Calculated properties

Formula	Space group	Case	Functional	Remark	Result	observed
TiW2	I4/mmm, #139	-	DFT (PBEsol)	-	basal-plane resistivity due to electron-phonon scattering at 300 K 9.698 micro-ohm cm; phonon resistivity ρ_ph parallel to c at T = 300 K 21.45 micro-ohm cm; electron-phonon interaction constant lambda 0.562; electron mean free path (EMFP) at 300 K 6.841 nm	-
hexagonal close-packed yttrium	-	at 4.5 GPa	DFT (PBEsol)	-	basal-plane resistivity due to electron-phonon scattering at 300 K 71.69 micro-ohm cm; phonon resistivity ρ_ph parallel to c at T = 300 K 34.51 micro-ohm cm; electron-phonon interaction constant lambda 0.895; electron mean free path (EMFP) at 300 K 1.802 nm	Y (P63/mmc) at ambient pressure: resistivity 35.5 μΩ cm (along c, 295 K, handbook value); Y (hexagonal, P63/mmc) at ambient pressure: resistivity 71.6 μΩ cm (single crystal, in the basal plane, 298 K); Y (α, P63/mmc) at ambient pressure: electron–phonon coupling constant 0.3
W (tungsten)	-	-1% biaxial strain in the (111) plane	DFT (PBEsol)	-	basal-plane resistivity due to electron-phonon scattering at 300 K 4.921 micro-ohm cm; phonon resistivity ρ_ph parallel to c at T = 300 K 5.028 micro-ohm cm; electron-phonon interaction constant lambda 0.298; electron mean free path (EMFP) at 300 K 17.48 nm	unstrained W (Im-3m): resistivity 5.5 μΩ cm (293 K), resistivity 5.49 μΩ cm (bulk); unstrained W (bcc, Im-3m): electron–phonon coupling constant 0.25
fcc calcium	Fm-3m, #225	-1.5% biaxial strain in the (001) plane	DFT (r2SCAN)	-	basal-plane resistivity due to electron-phonon scattering at 300 K 6.153 micro-ohm cm; phonon resistivity ρ_ph parallel to c at T = 300 K 6.106 micro-ohm cm; electron mean free path (EMFP) at 300 K 23.68 nm	unstrained Ca (Fm-3m): resistivity 3.43 μΩ cm (293 K); unstrained Ca (fcc, Fm-3m): resistivity 3.6 μΩ cm (295 K)
hcp Sc	P63/mmc	-	DFT (r2SCAN)	-	basal-plane resistivity due to electron-phonon scattering at 300 K 85.11 micro-ohm cm; phonon resistivity ρ_ph parallel to c at T = 300 K 35.26 micro-ohm cm; electron-phonon interaction constant lambda 0.634; electron mean free path (EMFP) at 300 K 1.865 nm	resistivity 70.9 μΩ cm (in the basal plane, 295 K, handbook value), resistivity 30 μΩ cm (hcp, along c, 298 K)
WMo3	P4/mmm	-	DFT (r2SCAN)	-	basal-plane resistivity due to electron-phonon scattering at 300 K 6.302 micro-ohm cm; phonon resistivity ρ_ph parallel to c at T = 300 K 6.687 micro-ohm cm; electron-phonon interaction constant lambda 0.370; electron mean free path (EMFP) at 300 K 13.13 nm	-
Cu (copper)	-	-2.25% biaxial strain in the (001) plane	DFT (PBEsol)	-	basal-plane resistivity due to electron-phonon scattering at 300 K 1.614 micro-ohm cm; phonon resistivity ρ_ph parallel to c at T = 300 K 1.600 micro-ohm cm; electron-phonon interaction constant lambda 0.116; electron mean free path (EMFP) at 300 K 41.43 nm	unstrained Cu (Fm-3m): resistivity 1.67 μΩ cm (293 K, bulk), electron–phonon coupling constant 0.13 (tunnelling); unstrained Cu (fcc, Fm-3m): resistivity 1.7 μΩ cm (293 K)
AlB2-type yttrium diboride	-	-3.6% biaxial strain in the (0001) plane	DFT (PBEsol)	-	basal-plane resistivity due to electron-phonon scattering at 300 K 11.12 micro-ohm cm; phonon resistivity ρ_ph parallel to c at T = 300 K 16.04 micro-ohm cm; electron-phonon interaction constant lambda 0.441; electron mean free path (EMFP) at 300 K 9.291 nm	unstrained YB2 (AlB2 type, P6/mmm): resistivity 39 μΩ cm (single crystal, in the basal plane); unstrained YB2 (P6/mmm): resistivity 39 μΩ cm (300 K)
Zr2TiC3	P-3m1, #164	-	DFT (PBEsol)	-	basal-plane resistivity due to electron-phonon scattering at 300 K 17.42 micro-ohm cm; phonon resistivity ρ_ph parallel to c at T = 300 K 15.29 micro-ohm cm; electron-phonon interaction constant lambda 0.191; electron mean free path (EMFP) at 300 K 19.41 nm	-
kotulskite (palladium monotelluride)	-	-0.75% biaxial strain in the (0001) plane	DFT (PBEsol)	-	basal-plane resistivity due to electron-phonon scattering at 300 K 26.18 micro-ohm cm; phonon resistivity ρ_ph parallel to c at T = 300 K 16.85 micro-ohm cm; electron-phonon interaction constant lambda 0.637; electron mean free path (EMFP) at 300 K 5.597 nm	unstrained PdTe (NiAs-type hexagonal, P63/mmc): resistivity 61.7 μΩ cm (single crystal, 300 K, four-probe resistivity); unstrained PdTe (P63/mmc): electron–phonon coupling constant 0.7 (polycrystal, by McMillan's formula, McMillan formula from Tc and a Debye temperature of 200 K)
TaTi2C3	P-3m1, #164	-	DFT (PBEsol)	-	basal-plane resistivity due to electron-phonon scattering at 300 K 16.12 micro-ohm cm; phonon resistivity ρ_ph parallel to c at T = 300 K 14.23 micro-ohm cm; electron-phonon interaction constant lambda 0.409; electron mean free path (EMFP) at 300 K 8.396 nm	-
TiWN2	P-6m2	-	DFT (r2SCAN)	doubtful	basal-plane resistivity due to electron-phonon scattering at 300 K 24.89 micro-ohm cm; phonon resistivity ρ_ph parallel to c at T = 300 K 52.95 micro-ohm cm; electron-phonon interaction constant lambda 0.097; electron mean free path (EMFP) at 300 K 20.99 nm	-
Nb2MoN3	P-6m2, #187	-	DFT (r2SCAN)	-	basal-plane resistivity due to electron-phonon scattering at 300 K 49.55 micro-ohm cm; phonon resistivity ρ_ph parallel to c at T = 300 K 59.34 micro-ohm cm; electron-phonon interaction constant lambda 1.343; electron mean free path (EMFP) at 300 K 4.188 nm	-
Hf3MoN4	P-6m2	on the lattice of Nb3MoN4	DFT (PBEsol)	-	basal-plane resistivity due to electron-phonon scattering at 300 K 66.97 micro-ohm cm; phonon resistivity ρ_ph parallel to c at T = 300 K 60.00 micro-ohm cm; electron-phonon interaction constant lambda 1.040; electron mean free path (EMFP) at 300 K 2.212 nm	-
hcp zinc	P6_3/mmc, #194	at 5 GPa	DFT (r2SCAN)	-	basal-plane resistivity due to electron-phonon scattering at 300 K 4.795 micro-ohm cm; phonon resistivity ρ_ph parallel to c at T = 300 K 5.258 micro-ohm cm; electron-phonon interaction constant lambda 0.361; electron mean free path (EMFP) at 300 K 20.70 nm	Zn (P63/mmc) at ambient pressure: resistivity 5.86 μΩ cm (single crystal, in the basal plane), resistivity 6.06 μΩ cm (single crystal, along c, 298 K), electron–phonon coupling constant 0.37 (recommended thermodynamic lambda)
rock-salt zirconium nitride	Fm-3m, #225	+1.2% biaxial strain in the (001) plane	DFT (PBEsol)	-	basal-plane resistivity due to electron-phonon scattering at 300 K 13.06 micro-ohm cm; phonon resistivity ρ_ph parallel to c at T = 300 K 11.06 micro-ohm cm; electron-phonon interaction constant lambda 0.728; electron mean free path (EMFP) at 300 K 5.603 nm	unstrained ZrN (Fm-3m): electron–phonon coupling constant 0.6266 (by McMillan's formula); unstrained ZrN (fcc, Fm-3m): resistivity 21 μΩ cm; unstrained ZrN (rock-salt, Fm-3m): resistivity 13.6 μΩ cm (bulk, approximate)
NiAs-type SnCu	-	-	DFT (PBEsol)	-	basal-plane resistivity due to electron-phonon scattering at 300 K 5.012 micro-ohm cm; phonon resistivity ρ_ph parallel to c at T = 300 K 6.657 micro-ohm cm; electron-phonon interaction constant lambda 0.321; electron mean free path (EMFP) at 300 K 17.02 nm	-
Ta	Im-3m	+1% biaxial strain in the (001) plane, other dimensions held	DFT (PBEsol)	-	basal-plane resistivity due to electron-phonon scattering at 300 K 13.62 micro-ohm cm; phonon resistivity ρ_ph parallel to c at T = 300 K 13.34 micro-ohm cm; electron-phonon interaction constant lambda 0.974; electron mean free path (EMFP) at 300 K 3.479 nm	unstrained Ta (Im-3m): electron–phonon coupling constant 0.65 (by McMillan's formula, from Tc and Debye temperature, mu* = 0.13); unstrained Ta (bcc, Im-3m): resistivity 13 μΩ cm (298 K), resistivity 12.3 μΩ cm
Hf2Ge	I4/mcm	-	DFT (PBEsol)	-	basal-plane resistivity due to electron-phonon scattering at 300 K 34.48 micro-ohm cm; phonon resistivity ρ_ph parallel to c at T = 300 K 12.63 micro-ohm cm; electron-phonon interaction constant lambda 0.263; electron mean free path (EMFP) at 300 K 9.079 nm	resistivity 40 μΩ cm (polycrystal, 293 K, four-probe)
beta-tin	I4_1/amd, #141	at 8 GPa	DFT (PBEsol)	-	basal-plane resistivity due to electron-phonon scattering at 300 K 5.283 micro-ohm cm; phonon resistivity ρ_ph parallel to c at T = 300 K 7.814 micro-ohm cm; electron-phonon interaction constant lambda 0.532; electron mean free path (EMFP) at 300 K 14.79 nm	Sn (I41/amd) at ambient pressure: electron–phonon coupling constant 0.72 (inversion of superconducting tunnelling spectra); Sn (tetragonal, I41/amd) at ambient pressure: resistivity 9.9 μΩ cm (single crystal, in the basal plane, 293 K); Sn (white tin, I41/amd) at ambient pressure: resistivity 13.08 μΩ cm (single crystal, along c, 273 K)
VNbN2	P-6m2, #187	on the lattice of HfNbN2	DFT (PBEsol)	-	basal-plane resistivity due to electron-phonon scattering at 300 K 41.02 micro-ohm cm; phonon resistivity ρ_ph parallel to c at T = 300 K 41.34 micro-ohm cm; electron-phonon interaction constant lambda 0.342; electron mean free path (EMFP) at 300 K 5.063 nm	-
IrRhAl2	P4/mmm, #123	1 + 1 superlattice	DFT (PBEsol)	-	basal-plane resistivity due to electron-phonon scattering at 300 K 5.484 micro-ohm cm; phonon resistivity ρ_ph parallel to c at T = 300 K 5.802 micro-ohm cm; electron-phonon interaction constant lambda 0.156; electron mean free path (EMFP) at 300 K 57.12 nm	-
hexagonal close-packed strontium	-	-	DFT (r2SCAN)	-	basal-plane resistivity due to electron-phonon scattering at 300 K 12.72 micro-ohm cm; electron-phonon interaction constant lambda 0.082; electron mean free path (EMFP) at 300 K 27.95 nm	Sr (Fm-3m): resistivity 14 μΩ cm (293 K)
TaNbC	P3m1	on the lattice of TaNbN	DFT (r2SCAN)	-	basal-plane resistivity due to electron-phonon scattering at 300 K 17.54 micro-ohm cm; phonon resistivity ρ_ph parallel to c at T = 300 K 14.29 micro-ohm cm; electron-phonon interaction constant lambda 0.191; electron mean free path (EMFP) at 300 K 16.29 nm	-
IrPt	P-6m2, #187	-	DFT (r2SCAN)	doubtful	basal-plane resistivity due to electron-phonon scattering at 300 K 23.72 micro-ohm cm	-
Nb2Hf2C3	I4/mmm, #139	on the lattice of Nb2W2C3	DFT (PBEsol)	-	basal-plane resistivity due to electron-phonon scattering at 300 K 44.22 micro-ohm cm; phonon resistivity ρ_ph parallel to c at T = 300 K 33.62 micro-ohm cm; electron-phonon interaction constant lambda 0.778; electron mean free path (EMFP) at 300 K 3.651 nm	-
shandite-type Ni3Sn2S2	R-3m	-1.2% uniaxial strain along [0001]	DFT (PBEsol)	-	basal-plane resistivity due to electron-phonon scattering at 300 K 33.40 micro-ohm cm; phonon resistivity ρ_ph parallel to c at T = 300 K 74.34 micro-ohm cm; electron-phonon interaction constant lambda 0.382; electron mean free path (EMFP) at 300 K 6.131 nm	unstrained Ni3Sn2S2 (R-3m): resistivity 40 μΩ cm (polycrystal, 98% dense, 300 K, Linseis LSR3-800)
Ag (silver)	-	+1.5% biaxial strain in the (001) plane	DFT (r2SCAN)	doubtful: the k-mesh, or the interpolation on it, may be too coarse	basal-plane resistivity due to electron-phonon scattering at 300 K 1.811 micro-ohm cm; phonon resistivity ρ_ph parallel to c at T = 300 K 1.798 micro-ohm cm; electron-phonon interaction constant lambda 0.142; electron mean free path (EMFP) at 300 K 48.69 nm	unstrained Ag (Fm-3m): resistivity 1.59 μΩ cm (bulk), resistivity 1.6 μΩ cm (bulk), electron–phonon coupling constant 0.11 (tunnelling)
cubic niobium carbide	-	-0.8% biaxial strain in the (001) plane	DFT (PBEsol)	-	basal-plane resistivity due to electron-phonon scattering at 300 K 16.09 micro-ohm cm; phonon resistivity ρ_ph parallel to c at T = 300 K 18.46 micro-ohm cm; electron-phonon interaction constant lambda 0.777; electron mean free path (EMFP) at 300 K 4.344 nm	unstrained NbC (Fm-3m): resistivity 20 μΩ cm; unstrained NbC (cubic, Fm-3m): resistivity 51 μΩ cm; unstrained NbC (rock salt, Fm-3m): electron–phonon coupling constant 0.6 (powder, by McMillan's formula, specific heat and Tc with McMillan formula)
WNbC2	P-6m2, #187	on the lattice of TaNbC2	DFT (PBEsol)	-	basal-plane resistivity due to electron-phonon scattering at 300 K 22.36 micro-ohm cm; phonon resistivity ρ_ph parallel to c at T = 300 K 104.9 micro-ohm cm; electron-phonon interaction constant lambda 0.516; electron mean free path (EMFP) at 300 K 3.943 nm	-
Pd (palladium)	-	+1.2% uniaxial strain along [001]	DFT (PBEsol)	-	basal-plane resistivity due to electron-phonon scattering at 300 K 8.368 micro-ohm cm; phonon resistivity ρ_ph parallel to c at T = 300 K 8.233 micro-ohm cm; electron-phonon interaction constant lambda 0.350; electron mean free path (EMFP) at 300 K 7.463 nm	unstrained Pd (fcc, Fm-3m): resistivity 10.5 μΩ cm (273 K, conductivity)
Ir (iridium)	-	-1.5% biaxial strain in the (001) plane	DFT (r2SCAN)	-	basal-plane resistivity due to electron-phonon scattering at 300 K 4.378 micro-ohm cm; phonon resistivity ρ_ph parallel to c at T = 300 K 4.213 micro-ohm cm; electron-phonon interaction constant lambda 0.411; electron mean free path (EMFP) at 300 K 9.157 nm	unstrained Ir (Fm-3m): resistivity 5.3 μΩ cm (298 K, near room temperature), electron–phonon coupling constant 0.34 (by McMillan's formula); unstrained Ir (fcc, Fm-3m): resistivity 5.1 μΩ cm (293 K)